Computed values

crystal & symmetry & case & lab value & functional & calculated direct gap E$_g$,dir [eV] \\
\hline
TlTaS$_3$ & Pnma, No. 62 & (010) surface plane, film 5.2 angstroms in thickness & bulk TlTaS3 (Pnma): optical gap = 0.78 eV (at an unstated temperature) & HSE06@PBE & 2.263 \\
Al$_5$PAs$_3$Sb & Cm, No. 8 & - & - & HSE06@PBE & 1.449 \\
Bi2Te3 & R-3m & sheet, 1 layer & bulk Bi2Te3 (R-3m): smallest direct gap = 0.18 eV & HSE & 1.803 \\
ferroelectric NaNO$_2$ & - & (100) surface plane, film 8.9 angstroms in thickness & bulk NaNO2 (Imm2): optical gap = 3.14 eV (293.15 K, optical absorption edge) & HSE & 4.375 \\
SnO$_2$ & P3$_1$21, No. 152 & (0001) surface plane, film 6.3 angstroms in thickness & SnO2 (P42/mnm): band gap = 3.7 eV (n-type) & HSE06@PBE & 2.992 \\
Mg$_2$ZnO$_3$ & Immm, No. 71 & - & - & HSE06@PBE & 4.932 \\
monoclinic Li$_2$CO$_3$ & - & - & optical gap = 7.5 eV (roughly, between 7.1 and 7.6 eV by the onset's assumed shape, at 295 K, by reflection electron energy loss spectroscopy) & PBE0@PBE & 8.143 \\
CaI$_2$ & Pnnm, No. 58 & (001) surface plane, film 13.7 angstroms in thickness & - & HSE06@PBE & 4.783 \\
Ge$_3$Si & R3m, No. 160 & (11$\bar{2}$0) surface plane, H-passivated thin film, t = 7.9 Å & - & HSE06@PBE & 1.791 \\
MgZnO$_2$ & P3m1, No. 156 & (11$\bar{2}$0) surface plane, film 8.2 angstroms in thickness & MgZnO2 (alloy, P63mc): band gap = 4.5 eV (film) & GGA-PBE & 1.942 \\
1T-SnSe2 & P-3m1 & - & smallest direct gap = 1.62 eV (optical measurement) & PBEsol+D3(BJ)+SOC & 0.693 \\
Sr2MgH6 & P-3m1 & (10-10) surface, 18.7 Å film & - & PBE+D3(BJ) & 1.663 \\